{"compound": "hexagonal Sn3Si3N8", "space_group": "P-6, hexagonal", "method": "PET-MAD-S 1.6+D3(BJ) (machine-learned potential)", "average volume per atom [Å³ per atom]": 13}
{"compound": "hexagonal Ga3V3N8", "space_group": "P-6, hexagonal", "system": "+1.6% axial strain in the [11-20] direction", "method": "DFT-PBEsol", "average volume per atom [Å³ per atom]": 13}
{"compound": "trigonal Ba2OTe", "space_group": "P3m1, trigonal", "system": "P = 4.5 GPa", "method": "PBEsol+D3", "average volume per atom [Å³ per atom]": 33, "experiment": "Ba2OTe (P4/nmm) at ambient pressure: volume = 31.49 Å³/atom (200 K, diffraction)"}
{"compound": "CuInCr4S8", "space_group": "F-43m", "method": "MACE-MPA-0 (machine-learned potential)", "average volume per atom [Å³ per atom]": 19}
{"compound": "eta-AuSn4", "space_group": "Ccce, orthorhombic", "method": "DFT-PBE", "average volume per atom [Å³ per atom]": 26, "experiment": "AuSn4 (Aea2): volume = 24.84 Å³/atom (diffraction)"}
{"compound": "hexagonal MnFeGe", "space_group": "P6_3/mmc, hexagonal", "method": "DFT (LDA)", "average volume per atom [Å³ per atom]": 11}
{"compound": "rhombohedral In4PAs2Sb", "space_group": "R3m, rhombohedral", "system": "under biaxial strain of +1% in the (0001) plane", "method": "r2SCAN+D4", "average volume per atom [Å³ per atom]": 30}
{"compound": "tetragonal Sc3V3Tl2C2", "space_group": "P-4m2, tetragonal", "system": "under biaxial strain of +1% in the (110) plane", "method": "PET-OMat-S (machine-learned potential)", "average volume per atom [Å³ per atom]": 16}
{"compound": "rhombohedral AuInSbCl", "space_group": "R3m, rhombohedral", "system": "P = 1.5 GPa", "method": "LAK", "average volume per atom [Å³ per atom]": 28}
{"compound": "trigonal PdPtS2", "space_group": "P-3m1, trigonal", "method": "revPBE", "average volume per atom [Å³ per atom]": 17}
{"compound": "orthorhombic lanthanum tantalate", "space_group": "Cmc2_1, orthorhombic", "method": "DFT-PBE", "average volume per atom [Å³ per atom]": 14, "experiment": "volume = 13.63 Å³/atom (diffraction)"}
{"compound": "trigonal AgCu5Cl6", "space_group": "P3m1, trigonal", "system": "-0.75% axial strain in the [11-20] direction", "method": "PET-OMat-S+D3(BJ) (machine-learned potential)", "average volume per atom [Å³ per atom]": 20}
{"compound": "rhombohedral LaNd3Zr4O14", "space_group": "R-3m, rhombohedral", "method": "DFT-PBEsol", "average volume per atom [Å³ per atom]": 14}
{"compound": "spinel iron chromium sulfide", "space_group": "Fd-3m, cubic", "system": "P = 10 GPa", "method": "LAK", "average volume per atom [Å³ per atom]": 17, "experiment": "FeCr2S4 (Fd-3m) at ambient pressure: volume = 17.85 Å³/atom (diffraction)"}
{"compound": "2H-CuAlO2", "space_group": "P63/mmc", "method": "WC", "average volume per atom [Å³ per atom]": 10, "experiment": "volume = 9.99 Å³/atom (diffraction)"}
{"compound": "rhombohedral In4BSb5", "space_group": "R3m, rhombohedral", "method": "vdW-DF", "average volume per atom [Å³ per atom]": 35}
{"compound": "monoclinic GeSi5N8", "space_group": "Pm, monoclinic", "system": "+1% axial strain in the [100] direction", "method": "PET-OMat-S (machine-learned potential)", "average volume per atom [Å³ per atom]": 11}
{"compound": "trigonal Mo2S2SeTe", "space_group": "P3m1, trigonal", "system": "under biaxial strain of -1% in the (0001) plane", "method": "DFT (LDA)", "average volume per atom [Å³ per atom]": 19}
{"compound": "rhombohedral Zn3InScO6", "space_group": "R3m, rhombohedral", "method": "DFT (LDA)", "average volume per atom [Å³ per atom]": 12}
{"compound": "monoclinic Ga3AlN4", "space_group": "Cm, monoclinic", "method": "DFT-PBEsol", "average volume per atom [Å³ per atom]": 11}
{"compound": "ScInN2", "space_group": "R-3m", "method": "PET-OMat-S (machine-learned potential)", "average volume per atom [Å³ per atom]": 12}
{"compound": "NbMoN2", "space_group": "P-6m2", "method": "PW91", "average volume per atom [Å³ per atom]": 11}
{"compound": "Cu2CdZnO4", "space_group": "P4/mmm", "method": "AM05", "average volume per atom [Å³ per atom]": 10}
{"compound": "trigonal InGaN2", "space_group": "P3m1, trigonal", "method": "DFT (LDA)", "average volume per atom [Å³ per atom]": 13}